Simulation summary

rSCAN run on zinc-blende ZnSe [F-43m] finished: cell volume per atom = 22.6 A^3/atom; vs measured: volume = 22.76 Å³/atom (diffraction)
GGA-PBE run on tantalum tungsten molybdenum carbide (TaW₂MoC₄) [Pmm2] finished: cell volume per atom = 10.8 A^3/atom
GGA-PBEsol run on strontium nickel arsenide (SrNi₂As₂) [I4/mmm] finished: cell volume per atom = 17.2 A^3/atom
CHGNet 0.3.0 (machine-learned potential) run on gamma-MoC [P6̄m2], P = 10 GPa finished: cell volume per atom = 10.2 A^3/atom
GGA-PBE run on rock-salt TaC finished: cell volume per atom = 11.2 A^3/atom; vs measured: volume = 11.04 Å³/atom (diffraction)
PET-OMAD-S (machine-learned potential) run on HfScN2 [P4/mmm] finished: cell volume per atom = 11.2 A^3/atom
SCAN run on bcc Mo finished: cell volume per atom = 15.6 A^3/atom; vs measured: volume = 15.57 Å³/atom (diffraction)
SCAN run on KO [P63/mmc] finished: cell volume per atom = 17.4 A^3/atom; vs measured: KO (Cmce): volume = 19.10 Å³/atom (diffraction)
GGA-PBEsol run on InTe [Fm-3m], at 6 GPa finished: cell volume per atom = 26.5 A^3/atom; vs measured: InTe (Fm-3m) at ambient pressure: volume = 29.22 Å³/atom (diffraction)
DFT-LDA run on B2 CoAl [Pm3̄m] finished: cell volume per atom = 11.0 A^3/atom
RPBE run on anti-CdI2-type Ta₂C, (0001) plane strained biaxially by -1.2% finished: cell volume per atom = 13.9 A^3/atom; vs measured: unstrained Ta2C (P-3m1): volume = 13.77 Å³/atom (293 K, diffraction)
r²SCAN run on CsCl-type PdMg [Pm-3m] finished: cell volume per atom = 15.7 A^3/atom; vs measured: volume = 15.19 Å³/atom (diffraction)
GGA-PBE run on Ge2Si [Fm-3m] finished: cell volume per atom = 20.0 A^3/atom
PET-OMAD-S (machine-learned potential) run on AlBN₂ [R3m], -0.5% uniaxial deformation along [0001] finished: cell volume per atom = 8.2 A^3/atom
DFT-LDA run on Heusler HfCu₂Al [Fm3̄m] finished: cell volume per atom = 14.0 A^3/atom
GGA-PBEsol run on B1 ZrN, P = 5 GPa finished: cell volume per atom = 11.6 A^3/atom; vs measured: ZrN (Fm-3m) at ambient pressure: volume = 11.99 Å³/atom (diffraction)